DFT results

PET-OMat-S (machine-learned potential) run on CoLaY in Immm, -0.8% [100] uniaxial strain (remark: without LO-TO splitting) finished: ω_max(Γ) = 174 cm-1
HSE06+D3(BJ) run on Se3Zr in P2_1/m, +3% biaxial strain parallel to (001) finished: calculated bandgap = 1.09 eV; vs measured: unstrained Se3Zr (P21/m): band gap = 1.1 eV (single crystal, 295 K, optical absorption)
HSE run on KNO2 in C2 finished: calculated direct band gap = 4.574 eV
rVV10 run on ordered In0.5Ga0.5Se0.5Te0.5 in P3m1, -0.5% biaxial strain parallel to (0001) (remark: without LO-TO splitting) finished: ω_max(Γ) = 239 cm-1
r²SCAN run on Ta5Mo in P-3m1 finished: average volume per atom = 17.6 Å3/atom
PET-OMat-S (machine-learned potential) run on Co2MnSn3 in Cmmm, +2% (100) biaxial strain, out-of-plane dimension fixed finished: total energy per atom referenced to zero strain = 10.74 meV per atom, average in-plane stress (σxx + σyy)/2 (tensile > 0) = 4.543 GPa
GGA-PBEsol run on Cd3MgSe6Zn2 in P3m1 finished: elastic-constant Debye temperature TD = 206.6 K
r²SCAN run on Ca3Se2Te in P-3m1 finished: enthalpy of formation = -2.17 eV/atom
TM run on AuBa2Cu in R3m (remark: doubtful: the cell isn't fully relaxed) finished: N(E) within ~0.2 eV of EF = 0.716 states/eV per atom, average Fermi velocity = 3.398 10⁵ m/s
r2SCAN+D4 run on Ba2Cd2Sr in P-3m1 finished: average volume per atom = 42.0 Å3/atom
SCAN+rVV10 run on InRe in P6/mmm finished: enthalpy of formation = 0.34 eV/atom
HISS run on AlCu in I4_1/amd finished: calculated bandgap = 0.00 eV; vs measured: AlCu (body-centered orthorhombic): band gap = 0 eV (metallic, no gap)
r²SCAN run on LuScTe in P4/nmm finished: ρ0 × λ (∥ c) = 20.81 10⁻¹⁶ Ω m²
LDA run on AgSe2Y in P2_12_12_1 finished: calculated bandgap = 1.12 eV
HSE run on AsCsHK in P3m1 (remark: doubtful: two programs disagree under PBEsol) finished: lattice constant c = 4.977 Å
GGA-PBEsol run on TaTi2W3 in Amm2 (remark: without LO-TO splitting) finished: ω_max(Γ) = 267 cm-1
r2SCAN+SOC run on CdSc2 in Cmcm, fixed Sc2Zn cell finished: calculated bandgap = 0.00 eV
HSE06+D3 run on S3Zr in P2_1/m, uniaxial strain ∥ [100]: +2%, transverse dimensions constant finished: mean nearest-neighbor separation = 2.320 Å, minimum distance from Zr to its nearest neighbors = 2.592 Å, longest center-to-vertex distance in the Zr coordination polyhedron = 2.755 Å
HSE run on B2 RuZr in Pm-3m finished: N(E) within ~0.4 eV of EF = 0.202 states/eV per atom, Γ-point frequency of the computational cell's topmost phonon branch = 232.0 cm-1
HSE run on AgCo2Zr2 in Immm, -1.5% biaxial strain parallel to (001) (remark: doubtful: it relaxed to a cell whose proportions differ from the given one's by over 8%) finished: magnetic moment = 0.26 Bohr magnetons per atom
r²SCAN run on CaLa2Zn in P4/mmm, -1.6% biaxial strain parallel to (100) finished: average volume per atom = 33.4 Å3/atom
GGA-PBEsol run on Ta8CuRuRh2 in I4/mmm finished: average volume per atom = 16.3 Å3/atom
LDA run on Ti3WZn2 in P4/mmm finished: N(E) within ~0.2 eV of EF = 0.835 states/eV per atom
r2SCAN+SOC run on Ca3Sc2O6 in I4/mmm, at 6 GPa finished: calculated bandgap = 3.50 eV
r²SCAN run on MnTa4 in I4/m finished: N(E) within ~0.2 eV of EF = 0.778 states/eV per atom
LDA run on Co3LaPd2 in Cmmm, -3% [010] uniaxial strain finished: magnetic moment = 0.77 Bohr magnetons per atom
r2SCAN+rVV10 run on TaPd2Ni in P4/mmm finished: average volume per atom = 14.2 Å3/atom
GGA-PBEsol run on BCd in R-3m (remark: without LO-TO splitting) finished: ω_max(Γ) = 578 cm-1
r2SCAN+D3(BJ) run on CdI2-type S2Si, -0.5% [11-20] uniaxial strain (remark: without LO-TO splitting) finished: ω_max(Γ) = 582 cm-1; vs measured: unstrained S2Si (bulk chain structure of edge-sharing tetrahedra, Ibam): highest zone-centre phonon = 630 cm⁻¹ (Raman)
BLYP run on Ca3F3P in P2_1/m (remark: doubtful) finished: hole effective mass (harmonic mean over directions) = 1.046 mₑ
PBEsol+DMFT run on AlLiPtTi in F-43m, fixed LiTiPtGa cell finished: calculated bandgap = 0.94 eV
GGA-PBEsol run on Ba3SeTe2 in Immm finished: εs = 13.9